Q: What does DFT (PBE) give for Hf2ZrTi3H6 (Pm)?
A: The electronic density of states near the Fermi level (within about 0.4 eV) is 0.596 states/eV per atom and the alloy formation enthalpy from the Pm parent compounds ZrTiH₂ and HfTiH₂ is 1.725 meV per atom.

Q: What does DFT (PBE) give for a two-dimensional (2D) nanosheet of TiPtSe₃Te (remark: doubtful)?
A: The electronic density of states near the Fermi level (within about 0.4 eV) is 0.225 states/eV per atom.

Task: estimate the rSCAN result for dinickel boride (I4/mcm).
Answer: electronic density of states near the Fermi level (within about 0.4 eV) 0.615 states/eV per atom

Task: estimate the DFT (r2SCAN) result for P substituting for C (next to 6 Ta) in Zr3Ta4C7 (C2/m) (4.76% P).
Answer: electronic density of states near the Fermi level (within about 0.4 eV) 0.277 states/eV per atom

Task: estimate the DFT (PBE) result for Sn substituting for Ge in WSiGe (Cmmm) (25% Sn).
Answer: electronic density of states near the Fermi level (within about 0.4 eV) 0.190 states/eV per atom

Q: What does DFT (PBEsol) give for Sb incorporated on the Mg sublattice (site 1 of 2) in Mg₂HgZnO₄ (Pmmm) (biaxial ε∥ = +1% on (100), 25% Sb)?
A: The electronic density of states near the Fermi level (within about 0.4 eV) is 0.097 states/eV per atom.

Task: estimate the DFT (PBE) result for AlB2-type CrB2 (P6/mmm).
Answer: electronic density of states near the Fermi level (within about 0.4 eV) 0.663 states/eV per atom and maximum local spin moment 1.314 μB
Experimentally, it has an ordered moment of 0.5 μB (for Cr, in a cycloidal order, by neutron scattering, on a very thin sample).

Task: estimate the DFT (PBE) result for CaCu5-type LaCu₅.
Answer: electronic density of states near the Fermi level (within about 0.4 eV) 0.615 states/eV per atom

Task: estimate the DFT (PBEsol) result for a neutral Hf-on-Nb antisite in Hf3Nb2C5 (C2/m) (30-atom cell) (remark: doubtful: it relaxed to a cell whose proportions differ from the given one's by over 8%).
Answer: electronic density of states near the Fermi level (within about 0.4 eV) 0.258 states/eV per atom

Q: What does DFT (PBEsol) give for ZnCdO₂ (P4/mmm)?
A: The electronic density of states near the Fermi level (within about 0.4 eV) is 0.141 states/eV per atom, the shear modulus (VRH average) is 54.12 GPa, the aggregate Young's modulus Y (VRH) is 146.0 GPa, the alloy formation enthalpy from the Fm-3m parent compounds CdO and ZnO is 105.7 meV per atom, the ν (Hill average) is 0.348 and the polycrystalline longitudinal sound velocity is 5.543 km s⁻¹.

Q: What does DFT (PBEsol) give for Sb incorporated on the Ti sublattice (next to 3 Se and 3 Te) in Ti₂SSe₂Te (P3m1) (substituted fraction x = 1/8)?
A: The electronic density of states near the Fermi level (within about 0.4 eV) is 0.583 states/eV per atom.

Q: What does DFT (PBE) give for Ta incorporated on the Ti sublattice in MgTiCu₂ (P4/mmm) (12.5% Ta-doped)?
A: The electronic density of states near the Fermi level (within about 0.4 eV) is 0.696 states/eV per atom, the spin polarisation in the vicinity of the Fermi level is 8.56 %, the total spin magnetic moment of the cell is 3.771 μB and the maximum local spin moment is 0.375 μB.

Task: estimate the DFT (PBE) result for Ta₂NbCo₃Ge₂Si (Amm2) (remark: doubtful: the average over energy may be far from the value at the Fermi level itself, and can even change the other way).
Answer: electronic density of states near the Fermi level (within about 0.4 eV) 0.766 states/eV per atom

Task: estimate the DFT (PBEsol) result for a neutral Fe-on-Cr antisite in FeCr2S4 (Fd-3m) (28-atom cell).
Answer: electronic density of states near the Fermi level (within about 0.4 eV) 0.625 states/eV per atom, spin polarisation in the vicinity of the Fermi level 44.95 %, total spin magnetic moment of the cell 8.257 μB and maximum local spin moment 2.622 μB

Q: What does LAK give for VCrB4 (Immm)?
A: The electronic density of states near the Fermi level (within about 0.4 eV) is 0.421 states/eV per atom.

Task: estimate the PW91 result for Nb₄N₃ (Fmmm).
Answer: electronic density of states near the Fermi level (within about 0.4 eV) 0.385 states/eV per atom